LDA gives the molybdenum rhenium sulfide MoReS4 [P-6m2] (at 4 GPa) a near-Fermi-level density of states (DOS, window half-width ≈ 0.2 eV) of 0.475 states/eV per atom.
HSE06 predicts that InGaSe2 [R3m] (at 6 GPa) has a theoretical smallest direct gap of 1.454 eV.
PBEsol predicts that arsenopyrite-type cobalt diantimonide (+3% biaxial (001) strain at constant perpendicular cell length) has a near-Fermi-level density of states (DOS, window half-width ≈ 0.4 eV) of 0.339 states/eV per atom, a strain energy Es of 29.30 meV/atom and an average in-plane normal stress (+ tensile, − compressive) of 7.474 GPa.
PBEsol predicts that intermetallic Fe2Mo [P63/mmc] (remark: doubtful) has a near-Fermi-level density of states (DOS, window half-width ≈ 0.4 eV) of 1.220 states/eV per atom, a spin polarization near EF of 9.69 % and a highest spin magnetic moment among all atomic sites of 1.170 Bohr magnetons.
SevenNet-0 (machine-learned potential) predicts that the cobalt nickel silicide Co3NiSi8 [Pm-3m] has a volume per atom of 13.0 Å³ per atom.
PBEsol predicts that Al3P2As [Imm2] (on the lattice of Ga3P2As) has a B0 of 88 GPa.
PBE+U gives the sodium cobalt oxide Na14Co2O9 [P-3] a theoretical lowest unoccupied minus highest occupied band energy on the Brillouin-zone sampling grid (can exceed the band gap, 0 if smaller than 0.1 eV) of 1.02 eV.
optB88-vdW predicts that SnSi3CGe3 [Pm] (+3% biaxial (001) strain at constant perpendicular cell length) has a theoretical Eg of 0.00 eV.
PBE predicts that disilver carbonate (Ag2CO3) [C2/c] (fixed K2CO3 cell) has a theoretical Eg of 0.53 eV. In experiments on unstrained Ag2CO3 (monoclinic, P21/m), the band gap is 2.36 eV (powder, UV-vis diffuse reflectance).
LDA+U gives the lead hafnium titanium oxide Pb2HfTiO6 [P4/mmm] (at 10 GPa) a theoretical smallest direct gap of 1.932 eV.
PBEsol gives TiGeSi [Fdd2] (+1.5% uniaxial deformation along [010]) a near-Fermi-level density of states (DOS, window half-width ≈ 0.2 eV) of 0.379 states/eV per atom, a strain energy Es of 3.741 meV/atom and an axial stress under uniaxial loading (tensile positive) of 5.207 GPa.
PBEsol predicts that the tantalum niobium carbide Ta2Nb2C3 [I4/mmm] has a volume per atom of 12.3 Å³ per atom.
HSE06@PBE predicts that In2Al3P2As3 [Cm] (+2.4% uniaxial strain along [001]) has a theoretical Eg of 1.58 eV.
SCAN predicts that bismuth disulfide (BiS2) [C2/m] (uniaxially strained by +1.6% along [100], zero transverse strain) has an average electron effective mass of 0.38 mₑ.
PBEsol gives tetragonal barium titanium oxide [P4mm] a volume per atom of 12.7 Å³ per atom. In the lab, it shows a volume of 12.86 Å³/atom (diffraction).
MACE-MPA-0 (machine-learned potential) predicts that the silver mercury oxide Ag2HgO2 [I4/mmm] has a shear modulus (VRH average) of 14.38 GPa, an E_VRH of 40.47 GPa, a stiffness matrix element C11 of 90.40 GPa, a stiffness matrix element C12 of 41.79 GPa, a stiffness matrix element C13 of 77.22 GPa and a stiffness matrix element C33 of 158.8 GPa.